First-principles data

Task: estimate the PET-OMat-S (machine-learned potential) result for MgPbAsP (I212121).
Answer: shear modulus (Hill average) 18.02 GPa, Young's modulus (Hill average) 47.34 GPa, Poisson's ratio (Hill average) 0.313, longitudinal speed of sound in a polycrystal 3.680 km/s, transverse speed of sound in a polycrystal 1.919 km/s and elastic Debye temperature 209.0 K

Q: What does HSE06 give for MgAuCu2 (I-4m2, tetragonal)?
A: The calculated band gap is 0.00 eV.

Q: What does PBEsol give for VIrGa (I4mm, tetragonal)?
A: The calculated band gap is 0.00 eV.

Task: estimate the PBEsol result for NbVN2 (Imm2, orthorhombic).
Answer: volume 9.6 Å³ per atom

Task: estimate the r2SCAN+D3(BJ) result for Bi2InO4F (C2/m, monoclinic).
Answer: formation energy -1.70 eV per atom

Task: estimate the r2SCAN result for IrPd3 (I4/mmm, tetragonal).
Answer: resistivity times mean free path, ρλ (in the basal plane) 6.486 10⁻¹⁶ Ω m² and resistivity times mean free path, ρλ (along c) 10.79 10⁻¹⁶ Ω m²

Q: What does r2SCAN give for LiBaOH (P4/nmm, tetragonal) (remark: doubtful)?
A: The hole mass (harmonic mean over directions) is 0.981 m_e.

Q: What does r2SCAN give for In6NP2As3 (P3m1, trigonal) (ε_biax = +2% in the (0001) plane)?
A: The lattice constant a is 4.231 Å, the lattice constant c is 20.14 Å, the density is 5.263 g/cm³, the mean distance to the nearest neighbour is 2.509 Å, the shortest distance from In to its first shell of neighbours is 2.162 Å and the longest distance from In to its first shell of neighbours is 2.641 Å.

Q: What does LDA give for RaTiO3 (Pm-3m, cubic)?
A: The lowest optical phonon at the zone centre (negative if imaginary) is -230.5 cm⁻¹, the mean electronic relative permittivity is 7.080, the long-wavelength refractive index (mean over directions) is 2.661 and the birefringence (extraordinary less ordinary index) is 0.000.

Task: estimate the r2SCAN result for Cs4Au2SbP (Amm2, orthorhombic).
Answer: hole mass (harmonic mean over directions) 1.035 m_e, highest zone-centre vibration of the computed cell 299.5 cm⁻¹ and energy of mixing from Cs2AuSb and Cs2AuP in the Cmcm structure 0.057 meV/atom

Q: What does LDA give for BaPbHf2O6 (Imm2, orthorhombic)?
A: The mean electron effective mass is 0.40 electron masses.

Task: estimate the HSE06 result for K2SrCd2S4 (C2/m) (on the lattice of K2SrZn2S4).
Answer: lowest optical phonon at the zone centre (negative if imaginary) 43.82 cm⁻¹

Q: What does r2SCAN+rVV10 give for rhombohedral graphite (carbon) (at p = 4 GPa)?
A: The lattice constant a is 2.450 Å, the lattice constant c is 9.352 Å, the density is 2.462 g/cm³, the mean distance to the nearest neighbour is 1.414 Å, the shortest distance from C to its first shell of neighbours is 1.414 Å and the longest distance from C to its first shell of neighbours is 1.414 Å.
In experiments on C (phase not stated) at ambient pressure, the density is 3.5 g/cm³ (293 K, higher of two allotrope values). In experiments on C (rhombohedral graphite, R-3m) at ambient pressure, a = 2.46, c = 10.061 Å (hexagonal axes, X-ray diffraction).

Task: estimate the PET-OMAD-S (machine-learned potential) result for MgHg2Zn2Se5 (I-4m2, tetragonal) (remark: without LO-TO splitting).
Answer: highest zone-center phonon frequency 308 cm⁻¹

Task: estimate the GW (G0W0@PBE) result for CsBeAs (C2/m, monoclinic).
Answer: calculated smallest direct gap 2.590 eV

Q: What does PET-OMat-S+D3(BJ) (machine-learned potential) give for CdZn3S4 (Pmm2, orthorhombic)?
A: The mean lattice thermal conductivity at 300 K is 13.77 W/(m K) and the mean lattice thermal conductivity at 300 K with a single isotope of each element is 14.64 W/(m K).

Task: estimate the PBEsol result for TaNbAl (I4mm) (remark: without LO-TO splitting).
Answer: highest zone-center phonon frequency 311 cm⁻¹

Task: estimate the HSE06 result for HfZrTa4 (F-43m).
Answer: density of states within about 0.2 eV of the Fermi level 1.922 states/eV per atom

Task: estimate the PBEsol result for AuAg3In2 (Amm2, orthorhombic).
Answer: lowest optical phonon at the zone centre (negative if imaginary) 66.00 cm⁻¹, electron-phonon coupling constant λ 0.350 and electrons' mean free path at 300 K 14.56 nm

Q: What does rev-vdW-DF2 give for TiNb (Fd-3m, cubic)?
A: The volume is 17.4 Å³ per atom.

Q: What does PET-OMat-S (machine-learned potential) give for AlSc2In3N6 (P3m1)?
A: The volume is 11.8 Å³ per atom.

Q: What does AM05 give for Ti2CoIr3 (R-3m, rhombohedral)?
A: The formation energy is -0.43 eV per atom.

Q: What does PBEsol give for K2InScS4 (P-3m1, trigonal)?
A: The lowest optical phonon at the zone centre (negative if imaginary) is 49.85 cm⁻¹, the mean electronic relative permittivity is 5.701, the long-wavelength refractive index (mean over directions) is 2.388 and the birefringence (extraordinary less ordinary index) is -0.375.

Q: What does HSE06 give for SrMgAg2Si2 (P-3m1, trigonal)?
A: The lowest optical phonon at the zone centre (negative if imaginary) is 68.39 cm⁻¹.

Q: What does PET-MAD-S 1.6+D3(BJ) (machine-learned potential) give for Sn2GeSSe5 (P3m1, trigonal) ([11-20], [1-100] shear strain component = +3.6%)?
A: The energy relative to the unstrained cell is 2.598 meV/atom and the shear stress is 0.962 GPa.

Q: What does PBEsol give for iron dioxide (FeO2) (P4_2nm, tetragonal) (uniaxial strain ∥ [100]: +0.8%)?
A: The volume is 8.7 Å³ per atom.
Experiment gives unstrained FeO2 (P1) a volume of 14.21 Å³/atom (diffraction).

Q: What does PET-OMAD-S (machine-learned potential) give for Cu2CdSnS2Se2 (C2) (+1.5% biaxial strain in the (001) plane)?
A: The volume is 22.5 Å³ per atom.

Q: What does HSE06 give for Li2ScBiTe4 (P2/m, monoclinic) (at the lattice parameters of Li2YBiTe4) (remark: without LO-TO splitting)?
A: The highest zone-center phonon frequency is 227 cm⁻¹.

Task: estimate the PBEsol result for Au4Al3 (I4/mmm, tetragonal) ([110], [001] shear strain component = +1.8%).
Answer: lowest optical phonon at the zone centre (negative if imaginary) 40.82 cm⁻¹

Q: What does rVV10 give for InGaAl4Te6 (Cm, monoclinic)?
A: The hole mass (harmonic mean over directions) is 0.341 m_e, the shear modulus (Hill average) is 12.65 GPa, the Young's modulus (Hill average) is 32.14 GPa, the highest zone-centre vibration of the computed cell is 400.3 cm⁻¹, the energy of mixing from GaAl2Te3 and InAl2Te3 in the C2/m structure is 2.763 meV/atom and the Poisson's ratio (Hill average) is 0.270.

Q: What does SCAN give for Hf2Zr3MoN6 (P-62m, hexagonal)?
A: The volume is 11.4 Å³ per atom.

Task: estimate the rVV10 result for Ca2RhZn3 (R-3m).
Answer: formation energy -0.43 eV per atom